DFT results

crystal & symmetry & system & method & remark & result & expt. \\
\hline
MnZrO$_3$ & R3c, no. 161 & - & rigid-ion Morse (force field) & not the ground state & cell volume per atom 12.4 Å³ per atom & - \\
CdO(001) slab & Fm$\bar{3}$m, no. 225 & 14.1 Å slab & DFT (LDA) & doubtful: it includes the strain energy of another functional's geometry & surface formation energy 0.89 J m-2 & CdO (Fm-3m): mean surface energy 0.5 J/m² (rough surface enthalpy from heat of dissolution of powder, heat of solution calorimetry) \\
AgPb & - & slab model of the (110) surface, about 13 Å thick, with lithium in place of the outermost silver & DFT-PBE & - & electron work function 3.57 eV & - \\
ZrTiSi2 & Pmn21 & (010) surface, 20.3 Å film & DFT-PBEsol & - & electron work function 2.66 eV & - \\
HfPtSi & Pnma, no. 62 & - & PET-OMat-S (machine-learned potential) & - & cell volume per atom 16.2 Å³ per atom & volume 15.91 Å³/atom (diffraction) \\
corundum (Al$_2$O$_3$) & - & - & DFT-PBEsol & - & lattice parameter a 4.780 Å; unit-cell edge length c 13.03 Å; mass per unit volume 3.941 g/cm3; average nearest-neighbor distance 1.864 Å; minimum atomic pair distance r$_{min}$ 1.864 Å & a = 4.75, c = 12.96 Å (corundum), density 3.97 g/cm³ (α, theoretical density) \\
Zr$_8$CN$_7$ & P$\bar{1}$, no. 2 & - & DFT-PBE & - & D(E) averaged from about 0.4 eV below to about 0.4 eV above E$_F$ 0.314 states/eV per atom & - \\
hcp Cu(0001) slab & P6$_3$/mmc, no. 194 & 19.1 Å slab & DFT-PBE & - & electron work function 4.77 eV & Cu (phase not stated): work function 4.65 eV (polycrystal or average over low-index faces) \\
CdMgSSe & P3m1 & (11-20) surface, 4.2 Å film & DFT-PBE & - & ionisation energy 6.39 eV & - \\
Li$_2$ZrN$_2$ & P$\bar{3}$m1, no. 164 & - & DFT-PBE & - & computed width of the largest electronic gap close to E$_F$ 1.711 eV; computed highest occupied to lowest unoccupied eigenvalue gap 1.711 eV & - \\
Cs$_2$HfCl$_6$ & Fm$\bar{3}$m, no. 225 & - & SevenNet-l3i5 (machine-learned potential) & - & cell volume per atom 34.5 Å³ per atom & - \\
GeCSi$_6$ & Cm, no. 8 & - & DFT-PBE & - & cell volume per atom 18.1 Å³ per atom & - \\